When ordered Mg₀.₅Cd₀.₅SnPAs in P1 is calculated with SevenNet-0 (machine-learned potential), the atomic volume is 27.2 Å³ per atom.

We ran LAK on Ti₂Se in P6₃/mmc (-2.4% biaxial strain in the (0001) plane) and found that its atomic volume is 17.6 Å³ per atom. Experiment gives unstrained Ti2Se (Pnnm) a volume of 16.46 Å³/atom (diffraction).

When NbY₃O₇ in Cmcm is calculated with B3LYP, the atomic volume is 13.4 Å³ per atom.

We ran DFT-PBEsol on ordered Hf₀.₅Zr₀.₅Al₂ in F-43m and found that its atomic volume is 17.1 Å³ per atom.

When AlGaFe in I4mm is calculated with MACE-MPA-0 (machine-learned potential), the atomic volume is 12.8 Å³ per atom.

We ran DFT-PBEsol on ordered Ba₀.₅Sr₀.₅CuSF in P4mm and found that its atomic volume is 17.2 Å³ per atom.

We ran DFT-r2SCAN on Sc4BSe3 in Cmmm and found that its atomic volume is 19.2 Å³ per atom.

We ran DFT-PBEsol on VCa₂O₃ in Immm and found that its atomic volume is 11.8 Å³ per atom.